crystal & symmetry & case & theory & calculated electronic band gap [eV] & experimental value \\
\hline
Fe2 Mn1 Ni4 & Imm2, No. 44 & - & DFT-HSE06 & 0.00 & - \\
Sc3Ga2N5 & I-4m2 & - & DFT-PBEsol & 2.04 & - \\
O9 Pb2 Sn1 Ti3 & P4/mmm, No. 123 & - & PBE0 & 3.04 & - \\
Mn1 Sb4 Se8 & R-3m, No. 166 & +1.6% biaxial strain in the (0001) plane & DFT-PBEsol & 0.00 & - \\
Sb2 Te3 & P2_1/m, No. 11 & - & r2SCANh & 0.63 & Sb2 Te3 (R-3m): band gap = 0.28 eV \\
Lu2 S1 Se2 & C2, No. 5 & - & DFT-r2SCAN & 1.58 & - \\
K1 P6 Rb1 & P4/mcc, No. 124 & - & B3LYP & 2.13 & - \\
Co3 Hf2 Ni1 Si4 & C222, No. 21 & - & HISS & 0.00 & - \\
Al1 F3 Nb1 & Pm-3m, No. 221 & on the lattice of NbGaF3 & DFT-HSE06 & 0.00 & - \\
Cu2 Hg1 Sn1 Te4 & I-42m, No. 121 & +2.4% uniaxial strain along [001] & DFT-HSE06 & 0.32 & - \\
Hg2 Mg1 Te6 Zn3 & P3m1, No. 156 & -3.6% biaxial strain in the (10-10) plane & DFT-HSE06 & 1.11 & - \\
F1 Sc1 Se1 & P6_3mc, No. 186 & - & DFT-HSE06 & 2.86 & - \\